First-principles data

Within DFT-r2SCAN, Al3AgO5 (P21/m, no. 11) is found to have a formation energy of -2.8 eV atom⁻¹.

B34O9S28 (P1, no. 1) was studied in r2SCAN+rVV10, where its mean atomic volume equals 14 Å³ per atom.

Within r2SCAN+U, Fe2Zn11O14 (R3m, no. 160) is found to have a ρ of 5.60 g/cm3 and an energy relative to competing phases of 28 meV atom⁻¹.

InSc3LaN5 (P-3, no. 147) was studied in DFT-r2SCAN, where its ρ equals 5.57 g/cm3, its energy relative to competing phases equals 98 meV atom⁻¹ and its E_coh equals 5.77 eV atom⁻¹.

Within r2SCAN+rVV10, niobium triselenide (P21/m, no. 11) (no spin) is found to have a formation energy of -0.8 eV atom⁻¹.

the (101) Ti3AlTbCa3O12 surface (Pc, no. 7) was studied in DFT-r2SCAN, where its E_surf equals 1.4 J/m2.

Mg3SbN (P-3m1) was studied in DFT-HSE06, where its calculated VBM–CBM gap equals 1.2 eV. Experimentally, Mg3SbN (Pm-3m) has a smallest direct gap of 1.3 eV (film, 295 K, optical absorption onset).

SnK2Te3 (C2/m, no. 12) was studied in DFT-r2SCAN, where its formation energy equals -0.7 eV atom⁻¹.

Y2CrO6 (Pc) was studied in DFT-r2SCAN, where its ρ equals 4.63 g/cm3 and its E_coh equals 6.21 eV atom⁻¹.

potassium metaphosphate (Pbcm, no. 57) was studied in r2SCAN+rVV10, where its ρ equals 2.90 g/cm3 and its E_coh equals 5.07 eV atom⁻¹. In experiments on KPO3 (phase not stated), the density is 2.45 g/cm³ (293 K).

the (211) NiFe3 surface (P4/mmm, no. 123) was studied in DFT-r2SCAN, where its work function Φ equals 4.3 eV.

Within r2SCAN+rVV10, NiScSe (P4/nmm) is found to have a ρ of 5.62 g/cm3 and an E_coh of 5.00 eV atom⁻¹.

Co2Mo2Zr3Si2 (P21, no. 4) was studied in DFT-r2SCAN, where its net magnetization equals 0.0 μB per atom.

Within DFT-r2SCAN, ZnPt2Sc (Fm-3m, no. 225) is found to have a formation energy of -1.0 eV atom⁻¹.

Nb6Si (C2/m, no. 12) was studied in DFT-r2SCAN, where its ρ equals 7.98 g/cm3, its energy relative to competing phases equals 3 meV atom⁻¹, its E_coh equals 6.46 eV atom⁻¹ and its DOS at E_F equals 0.87 per eV per atom.

Within AFQMC on cohesion (with the RPA's size correction), scheelite-type lead(II) molybdate is found to have an auxiliary-field QMC cohesive energy E_coh of 5.35 eV atom⁻¹ and a relative correlation contribution to the cohesive energy of 58 %.

FeK4Te3 (P21/m, no. 11) was studied in DFT-r2SCAN, where its maximum local magnetic moment equals 3.32 μB, its volume magnetization μ_0M equals 0.00 T and its energetic preference for ferromagnetism over the lowest-lying alternative ordering equals -5 meV per magnetic atom.

the (011) Be3SiB2 surface (Pnma, no. 62) was studied in DFT-r2SCAN, where its work function Φ equals 3.9 eV.

Within DFT-r2SCAN, Ga2SrGeN4 (P3121, no. 152) is found to have a ρ of 5.79 g/cm3, an energy relative to competing phases of 79 meV atom⁻¹ and an E_coh of 4.43 eV atom⁻¹.

VBSeS3 (C2/m, no. 12) was studied in r2SCAN+rVV10, where its ρ equals 3.55 g/cm3, its energy relative to competing phases equals 39 meV atom⁻¹, its E_coh equals 4.55 eV atom⁻¹ and its DOS at E_F equals 0.24 per eV per atom.

Within DFT-r2SCAN, ZrFeSn2 (Pmmn) is found to have a ρ of 7.89 g/cm3, an energy relative to competing phases of 30 meV atom⁻¹, an E_coh of 4.52 eV atom⁻¹ and a DOS at E_F of 0.39 per eV per atom.

Within r2SCAN+U, U2BaCs2O7 (I4/mmm, no. 139) is found to have an incompressibility of 68 GPa.

CoBiYS5 (P1, no. 1) was studied in r2SCAN+rVV10 (remark: the magnetic order is undecided), where its net magnetization equals 0.1 μB per atom.

SnInV4Nb2 (Pmmn, no. 59) was studied in DFT-r2SCAN, where its formation energy equals -0.1 eV atom⁻¹.

Within r2SCAN+rVV10, RhSbTeO6 (Cc) is found to have a formation energy of -1.2 eV atom⁻¹.

Within PBE0, Li6Mn2ON2S (Pc) is found to have a mean atomic volume of 12 Å³ per atom.

Within r2SCAN+U, LiFeP2O7 (C2) is found to have a ρ of 3.38 g/cm3 and an energy relative to competing phases of -22 meV atom⁻¹.

Within r2SCANh, Zn3CoO4 (P3m1) is found to have a mean atomic volume of 12 Å³ per atom.

Hg4KSbTe3 (P-43m, no. 215) was studied in r2SCAN+rVV10, where its mean atomic volume equals 34 Å³ per atom.

MoTcBr7 (P1) was studied in r2SCAN+rVV10, where its formation energy equals -0.6 eV atom⁻¹.

AlHTe (P3m1, no. 156) was studied in r2SCAN+rVV10, where its ρ equals 4.16 g/cm3, its energy relative to competing phases equals 60 meV atom⁻¹ and its E_coh equals 3.13 eV atom⁻¹.

Ni2CoMn3 (R32, no. 155) was studied in DFT-r2SCAN, where its net magnetization equals 1.0 μB per atom.